Computed values

When AsF4 [P1] (at p = 6 GPa) is calculated with vdW-DF-C09, the theoretical minimum vertical band gap is 4.215 eV. We ran PET-OMat-S (machine-learned potential) on CuNiSb [P4/nmm] and found that its G_VRH is 40.20 GPa, its Hill-averaged Young's modulus is 106.5 GPa, its elastic stiffness coefficient c11 is 145.4 GPa, its elastic stiffness coefficient c12 is 53.77 GPa, its elastic stiffness coefficient c13 is 83.84 GPa and its elastic stiffness coefficient c33 is 200.9 GPa. We ran DFT (r2SCAN) on ordered Zn2PbSe2Te0.5S0.5 [Cm] (lattice fixed to that of Zn4Hg2Se4TeS) and found that its theoretical minimum vertical band gap is 0.888 eV. When PdZn [P213] is calculated with DFT (r2SCAN), the density ρ is 9.939 g/cc, the avg. NN distance rNN is 2.584 Å, the cell parameter a is 4.860 Å and the mean Zn-site bond distance (CN = 7) is 2.602 Å. We ran rVV10 on ordered PtS0.75Se1.25 [P3m1] ((0001) in-plane biaxial strain of +2%) and found that its mean atomic volume is 20.8 A^3/atom. We ran DFT (r2SCAN) on TlNaSeS2 [Cc] and found that its reciprocal of the direction-averaged inverse hole effective mass is 1.707 m0, its G_VRH is 8.80 GPa, its Hill-averaged Young's modulus is 22.90 GPa, its ω_max(Γ) of the simulation cell is 459.7 cm^-1, its excess enthalpy over a mechanical mixture of Cm NaTlS3 and Cm NaTlSe3 is 13.55 meV per atom and its Poisson's ratio (Hill) is 0.302. We ran BEEF-vdW on VZrS4 [P2/m] (remark: doubtful: it relaxed to a cell whose proportions differ from the given one's by over 8%) and found that its formation energy per atom is -1.18 eV per atom. Experimentally, LiTaO3 (rhombohedral, R3c) has a formation enthalpy of -1416 kJ/mol (powder, 298 K, oxide melt solution calorimetry with thermochemical cycle). When LiTaO3 (lithium tantalate) [P-1] is calculated with MACE-MPA-0 (machine-learned potential), the formation energy per atom is -2.83 eV per atom. We ran PBE0 on ordered SrZr0.5Ti0.5O3 [C2/m] and found that its theoretical band gap Eg is 4.93 eV. When Zn4Au [Immm] (lattice fixed to that of AuAg4) is calculated with AM05, the density of states N(E) averaged over approximately EF ± 0.2 eV is 0.306 states/eV per atom. In the lab, unstrained LaTaO4 (P21/c) shows a highest zone-centre phonon of 832 cm⁻¹ (polycrystal, 97.5% dense, infrared reflectivity fit). We ran DFT (r2SCAN) on LaTaO4 (lanthanum tantalate) [I4_1/a] (+3.6% equibiaxial strain in (001), other strain components zero) (remark: without LO-TO splitting) and found that its highest optical phonon frequency at Γ is 805 cm^-1. When RhRu2 [I4/mmm] is calculated with hybrid DFT (HSE06), the formation energy per atom is 0.05 eV per atom. We ran DFT (PBEsol) on CsPbSb [P63mc] and found that its reciprocal of the direction-averaged inverse hole effective mass is 0.314 m0, its G_VRH is 10.64 GPa, its Hill-averaged Young's modulus is 27.09 GPa, its elastic stiffness coefficient c11 is 33.88 GPa and its elastic stiffness coefficient c12 is 15.36 GPa. When IrCuBa2Ge6 [Amm2] is calculated with hybrid DFT (HSE06), the theoretical band gap Eg is 0.00 eV. We ran revTPSS on Na2GeCl4 [Cmmm] (remark: doubtful) and found that its CBM effective mass is 0.73 m0. We ran DD-PBE0 on KCaBiI6 [P312] and found that its theoretical band gap Eg is 4.35 eV.